Compound, Symmetry, Case, Functional, Remark, Result, lab value
Mo4SeTe7, P3m1, +1.5% biaxial strain in the (0001) plane, rev-vdW-DF2, doubtful: the gap is so narrow that the bands may be inverted, directional harmonic mean hole mass ⟨1/m_h*⟩⁻¹ 1.222 m_0, -
Sr4Fe4O11, Cmmm, -2% uniaxial strain along [001], PBEsol, -, magnetic moment 0.74 Bohr magnetons per atom, -
α-quartz GeO2, -, -, PBE+D3(BJ), -, G_VRH 27.46 GPa; isotropic Young's modulus in the Voigt–Reuss–Hill (VRH) scheme 68.16 GPa; elastic stiffness constant C11 66.53 GPa; elastic stiffness constant C12 24.08 GPa; elastic stiffness constant C13 28.02 GPa, "C11 = 64 GPa (single crystal, Brillouin scattering), C12 = 25.1 GPa (single crystal, Brillouin scattering), C13 = 32 GPa (single crystal, Brillouin scattering); GeO2 (amorphous, vitreous): shear modulus = 18.1 GPa (298 K), Young's modulus = 45 GPa (77 K)"
hexagonal BaTaIr6Si4, No. 191, -, PBEsol, doubtful, DOS within ~0.4 eV of E_F 0.558 states/eV per atom, -
tetragonal Hf3ZrO8, No. 115, -, HSE06@PBE, -, calculated bandgap energy 6.38 eV, -
tetragonal InLiO, No. 123, -2.25% (001) biaxial strain, PBEsol, -, unit-cell edge length a 2.916 angstrom; c 4.481 angstrom; density 6.005 g/cm³; mean nearest-neighbour distance 2.121 angstrom; minimum distance from In to its nearest neighbors 2.240 angstrom; distance from indium to the furthest atom in its first coordination sphere 2.240 angstrom, -
monoclinic ZnSnGe2O7, No. 5, -, r2SCAN, -, directional harmonic mean hole mass ⟨1/m_h*⟩⁻¹ 2.339 m_0, -
trigonal SrCeO3, No. 156, -2% (0001) biaxial strain, r2SCAN, doubtful, directional harmonic mean hole mass ⟨1/m_h*⟩⁻¹ 3.935 m_0, -
Ga4Te2SeS, P3m1, -, optB86b-vdW, doubtful: the gap is so narrow that the bands may be inverted, electron effective mass m* 0.12 m_0, -
rhombohedral MnGeO3, No. 161, -, PET-OMat-S (machine-learned potential), not the ground state; without LO-TO splitting, ω_max(Γ) 682 1/cm, -
Cu3AgN, Pm-3m, -, PBEsol, -, "density 8.837 g/cm³; mean nearest-neighbour distance 2.104 angstrom; unit-cell edge length a 3.887 angstrom; ⟨d_NN⟩ (Cu site, 2-fold coordination) 1.943 angstrom", "Cu3AgN (Pm-3m): a = 3.98 Å (film, X-ray diffraction)"
monoclinic YInGa4N6, No. 8, -, PBE, -, volume 13.3 Å3/atom, -
hcp Y, -, P = 2 GPa, PBE, -, basal-plane resistivity scaling figure of merit (ρ_0λ) 14.06 10⁻¹⁶ Ω m²; ρλ along the c-axis 6.174 10⁻¹⁶ Ω m², -
wurtzite GeC, -, starting from the wurtzite structure, PET-MAD-S 1.6+D3(BJ) (machine-learned potential), -, G_VRH 148.2 GPa; isotropic Young's modulus in the Voigt–Reuss–Hill (VRH) scheme 349.9 GPa; total energy with respect to the P3m1 structure 14.16 meV atom⁻¹; ν_H 0.180; H_V (empirical estimate) 22.38 GPa; polycrystalline longitudinal elastic wave velocity v_l 7.991 km s⁻¹, -
Mg5ZnO6, Cmmm, -, PBEsol, -, electron effective mass m* 0.31 m_0, -
zinc-blende AlP, F-43m, -, PBE+D3(BJ), -, volume 20.3 Å3/atom, -
IrNi3Ge2Si2, Pm, +3% biaxial strain in the (001) plane, PW91, -, calculated bandgap energy 0.00 eV, -
MgGeN2, P3m1, "+2% biaxial strain in the (0001) plane, other dimensions held", PBEsol, -, E_strained − E_unstrained 9.575 meV atom⁻¹; average in-plane stress (tensile positive) 6.275 GPa, -
Heusler TiCo2Mn, -, shear strain of +2.4% between the [110] and [001] directions, LDA, -, magnetic moment 1.25 Bohr magnetons per atom, -
AgCu2Al3, Fmm2, +1.6% biaxial strain in the (001) plane, LDA, -, DOS within ~0.2 eV of E_F 0.309 states/eV per atom, -
tetragonal TeO2, No. 96, -1.6% (001) biaxial strain, HSE06@PBE, -, calculated lowest direct bandgap 4.061 eV, "unstrained TeO2 (alpha-TeO2 (paratellurite), P41212): smallest direct gap = 3.79 eV (powder, diffuse reflectance spectroscopy)"
alpha-Si3N4, -, -2.25% (0001) biaxial strain, SevenNet-0 (machine-learned potential), -, volume 10.4 Å3/atom, unstrained Si3N4 (P31c): volume = 10.49 Å³/atom (diffraction)
tetragonal NaTlSe2, No. 119, -, r2SCAN+D4, -, calculated bandgap energy 0.00 eV, -
trigonal Hg2Zn2S3Se, No. 156, -, revPBE, -, calculated bandgap energy 0.00 eV, -